| Formula | Space group | Case | Method | Remark | Result | expt. |
|---|---|---|---|---|---|---|
| SnTe | P6$_{3}$/mmc, no. 194 | - | HSE03 | - | near-Fermi-level density of states (DOS, window half-width ≈ 0.4 eV) 0.175 states/eV per atom | - |
| CsRbAl2S4 | C2 | -3% uniaxial strain along [010] | r²SCAN | - | a-axis length 7.585 angstrom; unit-cell edge length b 11.74 angstrom; cell parameter along the c axis 5.778 angstrom; crystallographic density D$_{x}$ 2.805 g/cm^3; mean distance to the closest neighbouring atom 2.576 angstrom; shortest Rb nearest-neighbour distance 3.543 angstrom | - |
| SrZn2AlSi | I4mm | - | PBEsol | - | cell volume per atom 19.3 Å³/atom | - |
| Cu3Au-type MnNi$_{3}$ | - | +0.8% (001) biaxial strain | r²SCAN | - | magnetic moment 1.39 μB/atom | unstrained Ni0.75Mn0.25 (Pm-3m): saturation moment per atom = 1.02 μB (atomically ordered) |
| CsVN$_{2}$ | Fd-3m, no. 227 | - | WC | - | computed band-gap energy 0.57 eV | - |
| Rb$_{3}$AgMg$_{4}$Sb$_{4}$ | I4mm, no. 107 | - | LDA | - | computed band-gap energy 0.00 eV | - |
| KTlTe$_{2}$ | I4/mcm, no. 140 | - | PBEsol+D3(BJ) | - | cell volume per atom 30.6 Å³/atom | - |
| V$_{3}$MoSi$_{2}$ | Cmmm, no. 65 | - | PBEsol | - | Debye temperature from elastic constants 480.9 K | - |
| TiS | P-6m2, no. 187 | - | GFN1-xTB (tight binding) | - | cell volume per atom 15.7 Å³/atom | TiS (R-3m): volume = 14.86 Å³/atom (diffraction) |
| Fe2GaGe | Fm-3m | - | revTPSS | - | cell volume per atom 11.5 Å³/atom | - |
| Ta$_{3}$C$_{2}$ | R-3m, no. 166 | - | r2SCAN+rVV10 | - | heat of formation -0.74 eV per atom | - |
| ordered HfGa$_{0.5}$Al$_{1.5}$ | R-3m, no. 166 | - | PBEsol | - | heat of formation -0.46 eV per atom | - |
| YCo4Ga | F-43m | -3% uniaxial strain along [001] | PBEsol | - | cell volume per atom 13.2 Å³/atom | - |
| L21 Fe$_{2}$MnGa | - | - | r²SCAN | not the ground state | lowest Γ-point phonon frequency excluding acoustic modes (imaginary reported as negative) 172.6 1/cm | - |
| In$_{2}$Ga$_{3}$As$_{4}$Sb | Cm, no. 8 | - | GFN1-xTB (tight binding) | - | bulk modulus 59 GPa | - |
| InAl$_{4}$N$_{3}$As$_{2}$ | I-4m2, no. 119 | - | PBEsol | - | near-Fermi-level density of states (DOS, window half-width ≈ 0.2 eV) 0.102 states/eV per atom; isotropic shear modulus μ (Hill approximation) 43.29 GPa; E$_{Hill}$ 116.0 GPa; elastic stiffness coefficient c$_{11}$ 188.8 GPa; elastic stiffness coefficient c$_{12}$ 95.86 GPa; elastic stiffness coefficient c$_{13}$ 99.29 GPa | - |
| CGa2Mn2Y | P4/mmm | - | PBEsol | - | magnetic moment 0.27 μB/atom | - |
| Au$_{4}$H$_{4}$SeS$_{3}$ | Cm, no. 8 | -0.8% (100) biaxial strain | r2SCAN+D3(BJ) | - | distance from gold to the furthest atom in its first coordination sphere 2.418 angstrom | - |
| YRh$_{2}$NiB | P4/mmm, no. 123 | - | r²SCAN | - | heat of formation -0.75 eV per atom | - |
| Sc$_{2}$OS | R-3m, no. 166 | - | r²SCAN | - | near-Fermi-level density of states (DOS, window half-width ≈ 0.2 eV) 0.194 states/eV per atom; ⟨v$_{F}$⟩ 2.668 10⁵ m/s | - |
| GaAl4Sb2N3 | C2 | - | LDA | - | computed band-gap energy 0.00 eV | - |
| MgGeN2 | P63/mmc | on the lattice of FeGeN2 | HSE06 | - | computed band-gap energy 0.00 eV | MgGeN2 (Pna21): band gap = 4.28 eV (film, optical transmittance) |
| Pd2Au | Immm | - | PET-OMAD-S (machine-learned potential) | - | cell volume per atom 15.3 Å³/atom | - |
| Mg$_{2}$ZrCu | P4/mmm, no. 123 | - | HSE12 | - | computed band-gap energy 0.00 eV | - |
| Zr$_{3}$Cu$_{2}$ | I4/mmm, no. 139 | - | r2SCAN+SOC | - | cell volume per atom 18.5 Å³/atom | - |
| La$_{2}$SeF$_{2}$Cl$_{2}$ | R-3m, no. 166 | - | rVV10 | - | elastic stiffness coefficient c$_{13}$ 21.23 GPa; elastic stiffness coefficient c$_{33}$ 35.72 GPa; elastic stiffness coefficient c$_{44}$ 16.34 GPa; ν$_{VRH}$ 0.279 | - |
| MnPt$_{2}$Ni$_{2}$ | C2/m, no. 12 | - | HSE06 | - | computed band-gap energy 0.00 eV | - |
| GeSe$_{2}$ | I-42d, no. 122 | - | PBEsol | - | cell volume per atom 26.8 Å³/atom | - |
| PbAg2Se2 | P-3m1 | - | r²SCAN | without LO-TO splitting | ω$_{max}$(Γ) 162 1/cm | - |
| La3AlS | Pm-3m | - | HSE06 | - | cell volume per atom 32.8 Å³/atom | - |
| Pb$_{2}$ScNbO$_{6}$ | P4/mmm, no. 123 | - | r2SCAN+rVV10 | - | computed band-gap energy 1.75 eV | Pb2ScNbO6 (alloy, Pm-3m): band gap = 3.2 eV (optical absorption edge) |
| CaMnCr$_{4}$Se$_{8}$ | F-43m, no. 216 | +1% strain along [111], no Poisson relaxation | HISS | - | maximum local spin moment 4.620 μB; energy relative to the unstrained structure 0.778 meV per atom; uniaxial tensile stress (negative in compression) 1.083 GPa | - |